Simulation summary

Within HSE, Ba2GeSe4 (space group P21/m, no. 11) is found to have a theoretical band gap of 2.5 eV.
Within DD-r²SCANH, Sc2VPO8 (space group I-4m2, no. 119) (pressurized to 3 GPa) is found to have a theoretical band gap of 5.4 eV. As measured, ScV0.5P0.5O4 (alloy, I41/amd) at ambient pressure has a band gap of 3.46 eV (295 K, diffuse reflectance).
Au2CuGe4 (space group R-3m, no. 166) was studied in HSE, where its theoretical band gap equals 0.0 eV.
Within HSE, Pb4Sn4Se2Te3S3 (space group Pm) is found to have a theoretical band gap of 0.3 eV.
InAu2Sb (space group P-1, no. 2) was studied in r²SCAN, where its theoretical band gap equals 0.0 eV.
MgCdZn5O7 (space group R3m, no. 160) (pressurized to 5 GPa) was studied in GGA-PBEsol, where its theoretical band gap equals 0.4 eV.
Sc2Y2GaN5 (space group R-3m, no. 166) was studied in PBEsol0, where its theoretical band gap equals 1.9 eV.
NaYIn2Br6 (space group R3, no. 146) was studied in HSE, where its theoretical band gap equals 4.3 eV.
Nb2Ru7Co3 (space group Pm, no. 6) was studied in PBEsol+DMFT, where its theoretical band gap equals 0.0 eV.
RbCdSbCl6 (space group P312, no. 149) ((0001)-plane biaxial strain: +2.4%) was studied in revTPSS, where its theoretical band gap equals 3.5 eV.
KZnCoH6 (space group P312, no. 149) (with the lattice vectors of RbZnCoH6) was studied in TASK, where its theoretical band gap equals 2.7 eV.
Within RS-DDH, C3H3BrN2O3 (space group P21/m) is found to have a theoretical band gap of 6.0 eV.
C26H16O2 (space group P21/c, no. 14) was studied in LDA, where its theoretical band gap equals 1.9 eV.
KAlSe2O8 (space group P-3m1, no. 164) (pressurized to 8 GPa) was studied in RS-DDH, where its theoretical band gap equals 7.1 eV.
Within evGW0@r²SCAN, Rb2InBiCl6 (space group Fm-3m, no. 225) is found to have a theoretical band gap of 2.5 eV.
Within HSE03, Ir3GaGe2 (space group P6/mmm) (on the lattice of Co3GaGe2) is found to have a theoretical band gap of 0.0 eV.